{"formula": "Cl4 I2 Li3 Na3", "sg": "P2/m", "case": "(110) surface, 10.4 Å slab", "xc": "PBE", "ionisation energy [eV]": 5.73}
{"formula": "Al2AsSb", "sg": "R3m", "case": "(11-20) surface, 10.6 Å film", "xc": "PBE0@PBE", "ionisation energy [eV]": 5.66}
{"formula": "marcasite-type FeSe2", "case": "(010) surface, 14.5 Å slab", "xc": "r2SCAN+rVV10", "remark": "doubtful", "ionisation energy [eV]": 5.08}
{"formula": "A-type Y2O3", "case": "(0001) surface, 11.6 Å slab", "xc": "PBEsol", "ionisation energy [eV]": 6.39}
{"formula": "Al1 N1", "sg": "Fm-3m", "case": "(110) surface, 8.6 Å slab", "xc": "LDA", "ionisation energy [eV]": 4.73, "experiment": "Al1 N1 (P63mc): ionisation energy 9.5 eV (air-exposed epitaxial film, unchanged after sputter and anneal, synchrotron ARUPS)"}
{"formula": "Al2 As1 Ga1 Sb2", "sg": "Imm2", "case": "(010) surface, 19.1 Å slab", "xc": "PBE", "ionisation energy [eV]": 4.77}
{"formula": "GeSiCSn", "sg": "P3m1", "case": "(11-20) surface, 7.4 Å film", "xc": "PBE", "ionisation energy [eV]": 4.67}
{"formula": "ZrSSe", "case": "sheet", "xc": "r2SCAN", "remark": "doubtful", "ionisation energy [eV]": 6.20}
{"formula": "CdI2-type MgBr2", "sg": "P-3m1", "case": "sheet, 4 layers", "xc": "PBE", "ionisation energy [eV]": 7.28}
{"formula": "beta-GaS", "sg": "P63/mmc", "case": "sheet, 4 layers", "xc": "HSE06@PBE", "ionisation energy [eV]": 6.19, "experiment": "GaS (P63/mmc): ionisation energy 6.5 eV"}
{"formula": "H4 Li1 N2 Na1", "sg": "Fdd2", "case": "(010) surface, 6.3 Å slab", "xc": "PBE", "ionisation energy [eV]": 3.76}
{"formula": "1T-HfS2", "case": "freestanding sheet, 1 ML", "xc": "LDA", "ionisation energy [eV]": 6.49}
{"formula": "zinc-blende GaAs", "sg": "F-43m", "case": "(110) surface, 4.0 Å film", "xc": "r2SCAN", "ionisation energy [eV]": 5.49, "experiment": "ionisation energy 5.5 eV (zinc blende, single crystal, (110) face, cleaved in UHV)"}
{"formula": "TlI", "sg": "Cmcm", "case": "sheet, 4 layers", "xc": "HSE06@PBE", "ionisation energy [eV]": 5.46, "experiment": "TlI (Cmcm): ionisation energy 5.6 eV (photoelectric emission)"}
{"formula": "alpha-quartz SiO2", "sg": "P3221", "case": "(0001) surface, 7.3 Å slab", "xc": "r2SCAN", "ionisation energy [eV]": 8.77, "experiment": "SiO2 (amorphous): ionisation energy 9.4 eV"}
{"formula": "S4 Sn1 Zr1", "case": "freestanding sheet", "xc": "HSE06", "ionisation energy [eV]": 7.13}
{"formula": "Si", "case": "(111) surface, 12.6-Å-thick slab passivated with hydrogen", "xc": "PBEsol", "ionisation energy [eV]": 4.74}
{"formula": "In1 N1", "case": "(11-20) surface, 7.2 Å slab", "xc": "PBEsol", "ionisation energy [eV]": 5.42}
{"formula": "Bi1 Sb1 Se1 Te2", "case": "freestanding sheet", "xc": "PBE", "ionisation energy [eV]": 5.20}
{"formula": "t-HfO2", "case": "(100) surface, 7.1 Å slab", "xc": "PBEsol", "ionisation energy [eV]": 5.77}
{"formula": "Ga1 Sb1 Se2 Te1", "case": "freestanding sheet", "xc": "r2SCAN+rVV10", "remark": "doubtful", "ionisation energy [eV]": 4.48}
{"formula": "O4 Si1 Zr1", "sg": "I-4m2", "case": "(100) surface, 3.7 Å slab", "xc": "PBE", "ionisation energy [eV]": 7.31}
{"formula": "O2 Ti1", "sg": "Pnma", "case": "(001) surface, 9.0 Å slab", "xc": "PBE", "ionisation energy [eV]": 6.56, "experiment": "O2 Ti1 (P42/mnm): ionisation energy 7.57 eV (single crystal, (001) face, UPS work function plus XPS valence-band edge)"}
{"formula": "Hf1 S2 Se2 Sn1", "sg": "P2/m", "case": "freestanding sheet, number of layers: 2", "xc": "HSE06", "ionisation energy [eV]": 6.30}